formula, symmetry, case, theory, remark, result, experimental value
K5RbBr6, Cm, -, PBEsol, -, mean atomic volume 36.0 A^3/atom, -
SrNiTeO6, P312, -, LDA+U+SOC, doubtful, directional harmonic mean hole mass ⟨1/m_h*⟩⁻¹ 3.167 m_e, -
Y8SbTe4Se3, R-3m, -, HSE06, -, "near-Fermi-level density of states (DOS, window half-width ≈ 0.4 eV) 0.366 states/eV per atom", -
(110)-oriented Fe5Pt2PdNi2 surface, Pmmm, 6.4 Å film, HSE06, -, work function φ 4.55 eV, -
SrCaO2, P4/mmm, "(110) surface, 12.4 Å film", PBEsol, -, surface energy σ 0.56 J/m², -
Cd2P3I, C2/c, "Br dopant on an I site (BrI), 1 in 6", HSE06, -, calculated largest gap near E_F 1.797 eV; calculated HOMO-LUMO gap 1.797 eV, undoped Cd2P3I (C2/c): band gap 1.74 eV (powder)
WMoGe2, -, "(11-20) film, about 10 Å thick, with As for the outermost Ge", PBEsol, -, average nearest-neighbor distance ⟨d_NN⟩ 2.520 Å; vertical distance between the top and bottom atoms 8.739 Å; distance from a substituted site to the nearest host atom in the film 2.555 Å, -
Ru2PtNiAl4, P4/mmm, "Co dopant on a Ni site (CoNi), 1 in 4", r2SCAN+rVV10, -, "near-Fermi-level density of states (DOS, window half-width ≈ 0.4 eV) 0.289 states/eV per atom; electron spin polarization in an energy window around E_F -0.02 %; cell spin magnetic moment 0.931 μ_B; largest atomic spin magnetic moment 1.102 μ_B", -
(100)-oriented MgPt5Ag2 surface, I4/mmm, 9.8 Å film, r2SCAN+SOC, -, work function φ 4.90 eV, -
NbAl2W12, I4/m, -, OFR2, doubtful: it includes the strain energy of another functional's geometry, mixing energy relative to AlW4 and NbW4 in the I4/m structure 19.95 meV/atom, -
(101)-oriented tetragonal GdNbO4 surface, -, 9.4 Å film, HISS, -, CBM depth below vacuum 1.06 eV, -
(11-20)-oriented Ti4SnBiN2 surface, P-6m2, 6.4 Å film, HSE12, -, "near-Fermi-level density of states (DOS, window half-width ≈ 0.2 eV) 0.391 states/eV per atom", -
CsRbK2Ca4Sb4, I4mm, -, r²SCAN, -, m_e* 0.66 m_e, -
SnC, R-3m, -, BLYP, -, "near-Fermi-level density of states (DOS, window half-width ≈ 0.4 eV) 0.103 states/eV per atom", -
(010)-oriented Sr2LuNbO6 double perovskite surface, -, 5.8 Å film, r²SCAN, -, VBM depth below vacuum 4.92 eV, -
CaBi2O4, C2/m, -, r²SCAN, -, mean atomic volume 17.3 A^3/atom, -
Ba2CaRuO6, I4/m, -, PBEsol, not the ground state, ΔH_f -2.29 eV per atom, -
(100)-oriented LaTiIr2Ga surface, I-4m2, 4.1 Å film, r²SCAN, -, average nearest-neighbor distance ⟨d_NN⟩ 2.542 Å; slab thickness between the outermost nuclei 2.061 Å; min. internuclear distance 2.423 Å, -
LuOBr, R-3m, -, r2SCAN+D4, -, mean atomic volume 20.0 A^3/atom, "LuOBr (P4/nmm): volume 19.73 Å³/atom (293 K, diffraction)"
LiCuAlGaSe4, I-4, -, PBEsol+D3, -, mean atomic volume 21.6 A^3/atom, -
Rh2WO6, P4_2/mnm, -, r²SCAN, -, cell parameter a 4.619 Å; unit cell dimension c 9.094 Å; ρ 8.313 g/cc; average nearest-neighbor distance ⟨d_NN⟩ 1.939 Å; min. internuclear distance 1.911 Å, -
(10-10)-oriented AuIn surface, P6_3/mmc, 7.4 Å film, HISS+SOC, doubtful, "near-Fermi-level density of states (DOS, window half-width ≈ 0.2 eV) 0.354 states/eV per atom", -
(001)-oriented Fe4Pt3Pd2 surface, C2/m, 15.3 Å film, PBEsol, -, work function φ 4.95 eV, -
Ca3Cu7MgZn, R3m, -, LDA, doubtful: it includes the strain energy of another functional's geometry, mixing energy relative to Ca3Cu7Zn2 and Ca3Cu7Mg2 in the R-3m structure -3.087 meV/atom, -